First-principles data

tetragonal Mn2IrCo3Ga2 (P-4m2, no. 115) | DFT-r2SCAN | density of states within about 0.2 eV of the Fermi energy 0.744 states/eV per atom | spin polarisation near the Fermi level -1.60 % | largest single-site spin moment (m_max) 3.213 Bohr magnetons
orthorhombic CuO2F (C2221, no. 20), (001) biaxial strain, ε = -2% | r2SCAN+D3(BJ) | calculated VBM–CBM gap 0.00 eV
trigonal SiGe (P-3m1, no. 164) | DFT-HSE06 | lattice parameter along the a axis 3.915 angstrom | c 12.84 angstrom | D_calc 3.924 g/cm^3 | average nearest-neighbour interatomic distance 2.384 angstrom
tetragonal Pd2AgSb (P4/mmm, no. 123) | DFT-HSE06 | density of states within about 0.2 eV of the Fermi energy 0.275 states/eV per atom | ⟨v_F⟩ 8.779 10⁵ m/s
tetragonal Co2RhAl (P4/mmm, no. 123) | DFT-PBEsol (remark: without LO-TO splitting) | top zone-centre optical mode 352 1/cm
rhombohedral Mg2LaTaO6 (R-3, no. 148), +3% strain applied along the [11-20] axis | N12 (remark: doubtful) | m_h* (harmonic average over directions) 2.871 m₀
B2 SrTe, at 1 GPa | DFT (LDA) | median photon energy of the optical transitions 4.092 eV
tetragonal BaAuRhP2 (I-4m2, no. 119) | PBEsol+DMFT | maximum long-time d-shell magnetic moment in the paramagnetic phase 0.110 Bohr magnetons | largest instantaneous d-shell magnetic moment 1.187 Bohr magnetons | mass enhancement factor 1.064
LiFeF6 (R-3) | DFT-r2SCAN | enthalpy of formation -2.20 eV per atom
hexagonal InGaS3 (P61, no. 169) | DFT-r2SCAN | calculated E_g (direct) 2.655 eV [experimental value: band gap = 2.73 eV (imaging spectroscopic ellipsometry)]
monoclinic Pb4Se5S (C2/m, no. 12), at the lattice parameters of Sn4Se5S | DFT-PBEsol | calculated VBM–CBM gap 0.00 eV
cubic Pb2FeBiO6 (Fm-3m, no. 225) | PBEsol+DMFT | calculated VBM–CBM gap 0.45 eV
Zr3N4 (Pnma) | HSEsol+SOC | volume 12.0 Å³ per atom [experimental value: Zr3N4 (I-43d): volume = 10.94 Å³/atom (diffraction)]
L12 Pt3Ag (Pm-3m) | DFT-r2SCAN | lattice parameter along the a axis 3.972 angstrom | D_calc 18.36 g/cm^3 | average nearest-neighbour interatomic distance 2.809 angstrom | min. Ag–1NN distance 2.809 angstrom | first-shell Ag bond distance (max.) 2.809 angstrom [experimental value: a = 3.89 Å (L1_2)]
trigonal KInBiH (P3m1, no. 156) | DFT-HSE06 | volume 29.8 Å³ per atom
orthorhombic IrNi5 (Cmmm, no. 65) | r2SCAN-L | density of states within about 0.2 eV of the Fermi energy 1.424 states/eV per atom | spin polarisation near the Fermi level -51.58 % | largest single-site spin moment (m_max) 0.712 Bohr magnetons